First-principles data

formula & symmetry & lab value & functional & result \\
\hline
Th2Cu4GaSi3 & P-4m2 & - & r²SCAN & number of electrons in occupied 6d states per Th atom 3.0; thorium 6d band centre (filled states only, Fermi level at zero) -3.03 eV; number of electrons in occupied 5f states per Th atom 0.5; thorium 5f band centre (filled states only, Fermi level at zero) -2.04 eV; number of electrons in occupied 3d states per Cu atom 9.6; copper 3d band centre (filled states only, Fermi level at zero) -3.88 eV \\
Cs2HgSe2 & Pbam & band gap 2.9 eV (powder, diffuse reflectance), optical gap 3.0 eV (at an unstated temperature, by diffuse reflectance, on a powder) & HSE & computed lowest direct bandgap 2.89 eV; computed E_g^SOC 2.77 eV; computed lowest direct bandgap including spin-orbit interaction 2.85 eV \\
KMnW2O8 & C2/m & - & r²SCAN+U & unsigned on-site spin magnetic moment (Mn, w/ SOC) 3.30 μ_B \\
ZrZn12 & I4/mmm & - & r²SCAN & σ_abs/V for a small spherical nanoparticle in water at λ = 400–700 nm 7.7 μm²/μm³; σ_abs/V for a small spherical nanoparticle in water at λ = 700–1350 nm 4.6 μm²/μm³ \\
Fr2TlAsCl6 & Fm-3m & - & r²SCAN+rVV10 shifted to the HSE06 gap & direct contribution to the absorption coefficient at 589 nm 3.4 per μm; limiting efficiency of a 0.5-micrometre-thick solar cell based on the direct absorption spectrum 23.7 % \\
Cs2Pu3O8(SeO3)2 & P-1 & - & r²SCAN+U & energy above the convex hull 39 meV per atom; mass density 5.65 g cm⁻³ \\
ordered Hf0.25Zr0.75Mo2 & R3m & - & r²SCAN & absorptive part of the interband relative permittivity at 0.5 eV 30; absorptive part of the interband relative permittivity at 0.75 eV 25; absorptive part of the interband relative permittivity at 1 eV 42; absorptive part of the interband relative permittivity at 1.25 eV 44; absorptive part of the interband relative permittivity at 1.5 eV 50; absorptive part of the interband relative permittivity at 2 eV 40 \\
Ca2NiRhO6 & C2/m & - & r²SCAN+U & absolute value of the nuclear quadrupole coupling constant of nickel 0.801 MHz; highest ν_NQR(Ni) 0.409 MHz; Rh-site V_zz -1.75 ×10²¹ V/m²; asymmetry parameter of the electric field gradient at Rh 0.71 \\
Sc3Mg2 & P4/mmm & - & r²SCAN & computed bandgap 0.00 eV \\
Fr2PbCl4 & I4/mmm & - & r²SCAN+rVV10 & number of electrons in occupied 6s states per Pb atom 1.9; centre of gravity of the occupied Pb 6s states with respect to the top of the valence band -6.45 eV; number of electrons in occupied 6p states per Pb atom 1.3; number of electrons in occupied 3p states per Cl atom 5.6; centre of gravity of the occupied Cl 3p states with respect to the top of the valence band -2.39 eV \\
Sr3U2PuN6 & C2/m & - & HSE & computed bandgap 0.00 eV \\
FeC6O4Cl2·3H2O & C2/c & - & r²SCAN with spin–orbit coupling & m_orb(Fe) for M ∥ [1 0 0.22] 0.044 μ_B; Fe orbital moment for magnetization along the b axis 0.038 μ_B \\